r2SCAN run on Ag2CaBr4 [C2/m, #12] finished: atomic volume = 30.1 Å^3/atom
PBEsol run on Ta6MoW4Ru [Imm2, #44] finished: atomic volume = 16.3 Å^3/atom
HSE06 run on CaYFe2O5 [P4/mmm, #123] finished: atomic volume = 12.1 Å^3/atom
vdW-DF3-opt1 run on TaHf2S2Se4 [Cm] finished: atomic volume = 22.4 Å^3/atom
LDA run on ZrNbC2 [P-6m2, #187], at 5 GPa finished: atomic volume = 11.3 Å^3/atom
PBEsol run on CsCdAlP2 [C2/m, #12] finished: atomic volume = 27.6 Å^3/atom
r2SCAN run on Cs2NaRhF6 [Fm-3m, #225] finished: atomic volume = 16.6 Å^3/atom
SevenNet-l3i5 (machine-learned potential) run on Co7Ge [Fm-3m, #225] finished: atomic volume = 11.2 Å^3/atom
MACE-MPA-0 (machine-learned potential) run on Cs2MnF2Cl4 [I4/mmm] finished: atomic volume = 30.8 Å^3/atom
PBEsol run on MnAgIn2Te4 [I-42m] finished: atomic volume = 32.9 Å^3/atom
PBEsol run on Hf2MnNi2 [Immm, #71] finished: atomic volume = 14.9 Å^3/atom
LDA run on PdSn [Pnma] finished: atomic volume = 18.7 Å^3/atom [measured: volume = 18.74 Å³/atom (diffraction)]